orthorhombic-I HfO2 (ε_biax = +1.6% in the (100) plane) was studied in GGA-PBEsol, where its lattice constant a equals 5.062 Å, its lattice constant b equals 5.333 Å, its lattice constant c equals 10.23 Å, its density equals 10.13 g/cm³, its mean distance to the nearest neighbour equals 2.094 Å and its shortest distance from O to its first shell of neighbours equals 2.051 Å. Experimentally, HfO2 (Pbca) has a = 5.06, b = 10.017, c = 5.228 Å (diffraction, on the paper's own axes). Experimentally, unstrained HfO2 (phase not stated) has a density of 10.2 g/cm³.
Within GGA-PBEsol, TiCrCN (#160) (ε_biax = -2% in the (0001) plane) (remark: not the ground state) is found to have a strain normal to the (0001) plane of 1.162 %.
Pt was studied in r²SCAN, where its elastic constant C44 equals 63.62 GPa, its Poisson's ratio (Hill average) equals 0.405, its longitudinal speed of sound in a polycrystal equals 4.042 km/s, its transverse speed of sound in a polycrystal equals 1.616 km/s and its elastic Debye temperature equals 219.6 K. Experimentally, it has a C44 of 76.5 GPa (single crystal, 300 K), a Poisson's ratio of 0.39 (298 K), a longitudinal speed of sound of 4080 m/s, or 4.08 km/s (fcc, 293 K), a transverse speed of sound of 1730 m/s (293 K) and a Debye temperature of 225 K (average value).
Within GGA-PBEsol, cubic SnBaO3 (#221) ([001] axis strained uniaxially by +0.5%) is found to have an energy relative to the unstrained cell of 0.214 meV/atom and a uniaxial stress, positive in tension of 1.195 GPa.
AlMgNaO3 (#15) was studied in optB86b-vdW, where its calculated band gap equals 2.7 eV.
MoWAl (#107) was studied in GGA-PBEsol, where its elastic Debye temperature equals 399.6 K.
Within GGA-PBE, a nanosheet of In4TeSeS2 is found to have a mean electron mass of 0.21 electron masses.
NiPtSi2 (#31) (ε = +2.4% along [100], all other strain components zero) was studied in GGA-PBEsol, where its density of states within about 0.2 eV of the Fermi level equals 0.270 states/eV per atom, its energy relative to the unstrained cell equals 5.999 meV/atom and its uniaxial stress, positive in tension equals 6.004 GPa.
Ni4GeSi3 (#6) was studied in GGA-PBE (remark: doubtful), where its density of states at the Fermi level equals 0.255 states/eV per atom.
A nanosheet of FeMnP2S6 was studied in HSE, where its largest spin moment on one atom equals 4.396 μB.
B2 YZn (Pm-3m) (-2% biaxial strain in the (111) plane) was studied in PET-MAD-S 1.6 (machine-learned potential), where its lowest optical phonon at the zone centre (negative if imaginary) equals 135.2 cm⁻¹.
ZnCdSSe (#25) (ε_biax = +0.8% in the (001) plane) was studied in GLLB-SC, where its hole mass (harmonic mean over directions) equals 0.324 m_e.
Within r2SCAN+D3(BJ), GaIn3Se3S (#156) (ε_biax = +2% in the (0001) plane, all other strains zero) is found to have a calculated band gap of 0.7 eV.
NbNaN2 (#166) (ε_biax = +1% in the (0001) plane) was studied in PET-MAD-S 1.6 (machine-learned potential), where its energy relative to the unstrained cell equals 3.261 meV/atom and its mean in-plane stress, positive in tension equals 4.442 GPa.
CrS2 (#164) was studied in SCAN, where its density of states within about 0.2 eV of the Fermi level equals 0.487 states/eV per atom, its mean Fermi velocity equals 4.131 10⁵ m/s, its spin polarisation near the Fermi level equals 65.18 % and its largest spin moment on one atom equals 2.639 μB.
Within PBE+U, Ta4Mn3O13 (#8) is found to have a volume of 15 Å³ per atom.